Simulation summary

compound  space group  system  method  remark  result  lab value
CrLi₂KF₆  P3̄1m  -  r²SCAN+U  -  atomic volume 14.4 Å³/atom  -
tavorite-type LiNiSO₄F  -  -  DFT-r2SCAN  -  average voltage for complete lithium deintercalation 5.07 V  -
CuFe₂Mn₂  P4/nmm  transition: Néel  r²SCAN disordered spins  -  mean-field Néel temperature T_N from disordered spin configurations 1864 K  -
CdPb₂I₆  P3̄m1  -  DFT-HSE06  -  theoretical electronic band gap 2.79 eV  -
ordered Ga₀.₅Al₀.₅N  R3̄m  -  DFT-r2SCAN  -  formation energy -0.79 eV atom⁻¹  -
CuCa₂KO₂Cl₃  Pmma  -  DFT-r2SCAN  -  ρ 3.01 g/cc; energy above the convex hull of competing phases 45 meV/atom; cohesion energy 4.33 eV atom⁻¹  -
MnCoMgF₆  C2/m  -  r²SCAN+U  -  ρ 3.90 g/cc; energy above the convex hull of competing phases 9 meV/atom  -
Ba2CaTeO6  Fm-3m  -  DD-r²SCANH with spin-orbit coupling  -  theoretical electronic band gap 7.09 eV  -
double perovskite AuAgCs₂Cl₆  I4/mmm  -  HSEsol  -  atomic volume 29.2 Å³/atom  volume = 29.98 Å³/atom (diffraction)
KSi₃O₅N  P2₁  -  DFT-HSE06  -  theoretical lowest direct bandgap 6.58 eV  -
HfTaW6Mo  P-3m1  -  DFT-r2SCAN  -  formation energy -0.04 eV atom⁻¹  -
CsCl-type BaTe  -  -  DFT-r2SCAN  -  formation energy -1.95 eV atom⁻¹  BaTe (Fm-3m): formation enthalpy = -269.6 kJ/mol
La₃CaC  Pm3̄m  -  DFT-r2SCAN  -  theoretical electronic band gap 0.00 eV  -
FeC₂N₂  P4₂/mnm  -  r²SCAN+rVV10  -  atomic volume 11.6 Å³/atom  -
CuZr  P4/nmm  -  DFT-r2SCAN  -  ρ 7.42 g/cc; energy above the convex hull of competing phases 40 meV/atom; cohesion energy 4.92 eV atom⁻¹; total DOS at the Fermi energy 0.59 per eV per atom  CuZr (amorphous, metallic glass): density = 7.33 g/cm³
K2UO4  I4/mmm  -  DFT-HSE06  -  theoretical electronic band gap 3.93 eV  -
MnTiSe4  P2/m  -  r²SCAN+rVV10  the magnetic order is undecided  magnetic moment per atom 0.51 μB per atom  -
HfHgTl₂S₄  I4̄2m  -  r²SCAN+rVV10  -  ρ 7.55 g/cc; energy above the convex hull of competing phases 101 meV/atom; cohesion energy 3.89 eV atom⁻¹  -
CuGdBaTe₃  Cmcm  -  DFT-r2SCAN  -  magnetic moment per atom 0.00 μB per atom  -
CrBaI₄  I4₁md  -  DFT-PBE  -  formation energy -0.98 eV atom⁻¹  -
TiLaRbO₄  P4/nmm  -  r²SCAN+rVV10  -  theoretical electronic band gap 2.87 eV  -
Ra2GdWO6  P-6m2  -  r²SCAN+U  the magnetic order is undecided  magnetic moment per atom 0.27 μB per atom  -
MnF3  Fm-3m  -  r²SCAN+U  -  formation energy -2.75 eV atom⁻¹  MnF3 (C2/c): formation enthalpy = -1071 kJ/mol (298.15 K)
Sn₆Au₄Rh₂Hf₅  Cm  -  DFT-r2SCAN  -  formation energy -0.57 eV atom⁻¹  -